First-principles data

## Ir4Si5 (space group P21/m), at 600 K
r2SCAN results
remark: metallic, and in good metals electrons carry most of the heat; by r2SCAN, their part is 24 W/(m K) at 300 K; the lattice part leaves out scattering by electrons, so may be too high
κ$_{L}$: 3.8 W m-1 K-1
lattice thermal conductivity κ$_{l}$ in the absence of isotopic disorder: 3.8 W m-1 K-1
lattice thermal conductivity at a crystallite size of 100 nm: 2.9 W m-1 K-1
phonon thermal diffusivity D$_{ph}$: 1.4 mm²/s
C$_{V}$ per unit volume: 2.75 MJ/(m³ K)
heat-capacity-weighted anharmonic linewidth (% of frequency): 2.5

## VO$_{2}$ (vanadium oxide) (space group No. 87), T = 300 K
r2SCAN+U results
κ$_{L}$: 12 W m-1 K-1
lattice thermal conductivity κ$_{l}$ in the absence of isotopic disorder: 12 W m-1 K-1
lattice thermal conductivity at a crystallite size of 100 nm: 6.9 W m-1 K-1
phonon thermal diffusivity D$_{ph}$: 5.0 mm²/s
C$_{V}$ per unit volume: 2.49 MJ/(m³ K)
heat-capacity-weighted anharmonic linewidth (% of frequency): 2.2
measured: VO2 (P21/c): thermal conductivity 3.5 W/(m K) (polycrystal, 99% dense, 295 K, laser flash)